Q: What does PBE+D3(BJ) give for the (11-20) surface of HgZnBiBr [P3m1] (4.7 Å film)?
A: The ionization energy is 5.06 eV.

Q: What does RPBE give for Ta4WC5 [Immm]?
A: The mean density of states in a window of roughly ±0.4 eV centred on E_F is 0.354 states/eV per atom.

Task: estimate the DFT (PBE) result for wurtzite SeZn [P63mc, No. 186].
Answer: atomic volume 23.6 Å^3/atom
Experiment gives SeZn (P63mc) a volume of 22.39 Å³/atom (diffraction).

Task: estimate the DFT (PBEsol) result for a slab cut parallel to the (111) plane of Ag (thickness t ≈ 9 Å).
Answer: mean density of states in a window of roughly ±0.2 eV centred on E_F 0.306 states/eV per atom